SnO2 [Pnma] | r2SCAN | volume 11.7 A^3/atom [measured: SnO2 (P42/mnm): volume 11.91 Å³/atom (diffraction)]
Sc3GeS2 [P-3m1] | r2SCAN+SOC | D(E) averaged from about 0.2 eV below to about 0.2 eV above E_F 0.350 states/eV per atom
VTaC2 [P3], Nb at the Ta position (site 3 of 3), 1 out of 9 | TM (remark: doubtful: it includes the strain energy of another functional's geometry) | substitutional energy 0.09 eV
Ag4Al3 (0 1 0) surface [Cm], d_slab = 4.4 Å | vdW-DF-cx | D(E) averaged from about 0.2 eV below to about 0.2 eV above E_F 0.469 states/eV per atom
BaSbAs2 [C2/m] | MACE-MPA-0 (machine-learned potential) | volume 31.0 A^3/atom
Sc12TiAl3 [P4/mmm], neutral Al-site vacancy (site 1 of 2), periodic cell with 32 atoms | r2SCAN | mean outward relaxation of the nearest neighbours around the defect 0.056 angstrom | maximum host-atom displacement Δr_max 0.086 angstrom
Ta6Nb [C2/m] | PBEsol+DMFT | calculated bandgap energy 0.00 eV
Mg3Zr4 (0001) surface [P6_3/m], d_slab = 12.4 Å | HSE03 | E_vac − E_F 4.03 eV
wurtz-kesterite Ag2FeSiS4, neutral S-site vacancy (site 3 of 4), periodic cell with 32 atoms | PBEsol | D(E) averaged from about 0.4 eV below to about 0.4 eV above E_F 0.351 states/eV per atom | near-E_F spin polarization -91.92 % | net magnetic moment of the simulation cell (spin only) 16 μ_B | largest on-site spin moment 3.167 μ_B
double perovskite LiLa2SbO6 | r2SCAN | lattice parameter a 5.625 angstrom | cell length b 5.734 angstrom | unit-cell parameter c 9.744 angstrom [measured: a = 5.62, b = 5.724 Å (powder XRD, on the paper's own axes)]
Ti4RuFe3 (1 1 0) surface [P4/mmm], d_slab = 6.3 Å | r2SCAN+rVV10 (remark: doubtful) | magnetization M 0.31 Bohr magnetons per atom
Ca2RuZn3 [R-3m] | r2SCAN | D(E) averaged from about 0.4 eV below to about 0.4 eV above E_F 0.475 states/eV per atom
ScCuSnS3 (1 1 0) surface [Cmc2_1], d_slab = 10.8 Å | WC | calculated minimum vertical band gap 1.511 eV
Cr5NiS8 [P-1] | PBEsol (remark: not the ground state) | volume 14.8 A^3/atom
TlMnSbI6 [P312], neutral interstitial Li, periodic cell with 27 atoms | r2SCAN+rVV10 | net magnetic moment of the simulation cell (spin only) 14 μ_B | largest on-site spin moment 4.605 μ_B
YNi3Si2 [P63/mmc], neutral Si vacancy, 36-atom cell, from the pure elements | PBEsol | formation energy E_f 2.92 eV